Calculated properties

| Formula | Space group | Case | Method | Remark | Result | measured |
|---|---|---|---|---|---|---|
| perovskite NaMgF₃ | Pnma | - | r²SCAN | - | average volume per atom 11.0 Å³ per atom | volume 11.18 Å³/atom (150 K, diffraction) |
| TiMo intermetallic | Cmmm | neutral missing Mo atom (VMo), 32-atom cell, Ti-rich | r2SCAN+D3(BJ)-ATM | doubtful: it includes the strain energy of another functional's geometry | formation enthalpy 3.01 eV | - |
| hafnium tantalum zirconium nitride HfTaZrN₃ | P3m1 | - | PBE | - | density of states within about 0.4 eV of the Fermi energy 0.355 states/eV per atom | - |
| rubidium palladium mercury iodide Rb₂PdHgI₆ | I4/mmm | - | PBE | doubtful | hole conductivity effective mass (directional harmonic mean) 1.232 m₀ | - |
| Pd₂GeSi (010) surface | Pmc2₁ | 18.8 Å film | PBE | - | density of states within about 0.2 eV of the Fermi energy 0.396 states/eV per atom | - |
| wurtzite HgSe (101̄0) surface | - | 11.3 Å film | PBEsol | - | specific surface energy 0.17 J/m^2 | - |
| WCoMo₂ intermetallic | C2/m | - | PBE | doubtful: it includes the strain energy of another functional's geometry | energy relative to the composition-weighted average of WMo₃ and WCo₃ in their P2/m forms 158.7 meV/atom | - |
| TiTaAl₄ intermetallic | Amm2 | (010) surface, 7.9 Å film | PBE | - | specific surface energy 1.77 J/m^2 | - |
| OsSe2 | - | (001) film, about 9 Å thick, with S for the outermost Se | HSE06 | - | CBM depth below vacuum 4.53 eV | - |
| MgTiO3 | C2/m | - | MACE-MPA-0 (machine-learned potential) | - | average volume per atom 12.0 Å³ per atom | MgTiO3 (R-3): volume 10.25 Å³/atom (diffraction) |
| Ga₇AsSb₆ | R3m | - | LDA | - | density of states within about 0.4 eV of the Fermi energy 0.046 states/eV per atom | - |
| Mg₂ZnPAs | P3m1 | neutral missing P atom (VP), 30-atom cell, from the pure elements | PBE | - | formation enthalpy 2.72 eV | - |